DFT results

[vdW-DF-cx] SnZrHfC in P-3m1: calculated E_gap = 0.0 eV
[PBEsol] CdZnAg2Au4 in I4/mmm: bulk modulus = 137 GPa
[PBEsol] Ta2Sr2O7 in Cmcm, strained +3.38% in shear between [100] and [001]: average electronic part of the relative permittivity = 4.522, long-wavelength index of refraction (isotropic average) = 2.127
[PBEsol] TaSc2AsO8 in Cmmm: calculated E_gap = 1.3 eV
[rSCAN] CsCl-type CoSi in Pm-3m, ε_biax = -0.75% in the (001) plane: maximum site-projected spin moment = 0.957 μ_B
[r²SCAN] K2TeO3 in P321: electron effective mass m* = 1.14 m₀
[HSE06] YLu3B4 in Cm: ΔHf = -0.4 eV/atom
[PBEsol] Cd3MgO4 in P-43m: ΔHf = -1.4 eV/atom
[r²SCAN] RuLa2Ba in R3m (remark: without LO-TO splitting): highest-frequency Γ mode without LO–TO splitting = 133 1/cm
[PBEsol] PbAgTeF in P4/nmm: lowest zone-centre optic mode frequency (negative when imaginary) = 37.56 1/cm, average electronic part of the relative permittivity = 12.18, long-wavelength index of refraction (isotropic average) = 3.489
[r²SCAN] Al2Ca3As4 in C2/c: unit-cell edge length a = 12.98 angstrom, length of lattice vector b = 10.11 angstrom, cell parameter along the c axis = 6.638 angstrom, density = 3.614 g/cc, average nearest-neighbor distance = 2.607 angstrom, cell angle beta (conventional cell) = 90.79 deg; vs lab value: density = 3.71 g/cm³ (X-ray density, X-ray diffraction)
[MS0] Pt2IrNb3 in P4/mmm: ΔHf = -0.7 eV/atom
[r²SCAN] PBiO5 in C2/c (remark: without LO-TO splitting): highest-frequency Γ mode without LO–TO splitting = 1033 1/cm
[PBEsol+D3] ZnAl2Se4 in P-42m: calculated minimum direct energy gap = 2.028 eV; vs lab value: ZnAl2Se4 (I-4): band gap = 3.52 eV (13 K, optical energy gap)
[MACE-MPA-0 (machine-learned potential)] InZn3AgSe5 in P1: lowest zone-centre optic mode frequency (negative when imaginary) = 36.50 1/cm
[PET-OMAD-S+D3(BJ) (machine-learned potential)] HP1-SiS2 in P21/c (remark: without LO-TO splitting): highest-frequency Γ mode without LO–TO splitting = 595 1/cm; vs lab value: SiS2 (bulk chain structure of edge-sharing tetrahedra, Ibam): highest zone-centre phonon = 630 cm⁻¹ (Raman)
[PBEsol] NiSb2 in Fm-3m: lowest zone-centre optic mode frequency (negative when imaginary) = 127.0 1/cm
[r2SCAN+D3(BJ)] Nb2YCs3O8 in P-3m1: average electronic part of the relative permittivity = 3.193, long-wavelength index of refraction (isotropic average) = 1.787, ne − no = -0.007
[HSE06+D3(BJ)] ZrS3 in P21/m: lowest zone-centre optic mode frequency (negative when imaginary) = 86.56 1/cm
[r²SCAN] ferruccite (NaBF4) (remark: without LO-TO splitting): highest-frequency Γ mode without LO–TO splitting = 1106 1/cm
[LDA+SOC] TlNiCoMn in F-43m: magnetization M = 1.2 μB per atom
[HISS] Ga2Fe2YC in P4/mmm: elastic modulus C33 = 247.6 GPa, elastic modulus C44 = 123.7 GPa, Poisson's ratio νH in the Hill approximation = 0.213, polycrystalline longitudinal sound velocity = 6.756 km s⁻¹, S-wave velocity of the polycrystalline material = 4.078 km s⁻¹, Debye temperature ΘD from the average sound velocity = 568.3 K
[HSE06] Zn2AuMgSe4 in I-42m: calculated E_gap = 0.0 eV
[HSE06] In2Si2S3O3 in P1, +2% uniaxial strain along [001], other dimensions held: average nearest-neighbor distance = 1.913 angstrom, minimum first-shell coordination distance d_min of Si = 1.631 angstrom, maximum first-shell Si–neighbour separation r_max = 1.648 angstrom
[HSE06] PbZnSe2 in Pmn21, on the lattice of HgZnSe2 (remark: doubtful: a control may not isolate what it is meant to, or may not be quite as described): calculated minimum direct energy gap = 1.674 eV
[HSE06] CuLuSrSe3 in Cmcm: calculated E_gap = 2.0 eV
[MACE-MPA-0 (machine-learned potential)] Zr2Co2Sn in Cmmm: cell volume per atom = 18 A^3/atom
[r²SCAN] SnTiZr2S6Se2 in Cm (remark: doubtful: it includes the strain energy of another functional's geometry): ΔHf = -1.3 eV/atom
[HSE06] AuVNb2 in Ama2: calculated E_gap = 0.0 eV
[r²SCAN] BaSrPdPtH8 in Cm: cell volume per atom = 13 A^3/atom
[r²SCAN] Heusler GaCo2Fe, [111] axis strained uniaxially by +1.5%: magnetization M = 1.3 μB per atom; vs lab value: unstrained GaCo2Fe (Fm-3m): saturation moment per atom = 1.292 μB
[r²SCAN] InHgPTe in R3m, ε_biax = +1.5% in the (10-10) plane: lowest zone-centre optic mode frequency (negative when imaginary) = 29.72 1/cm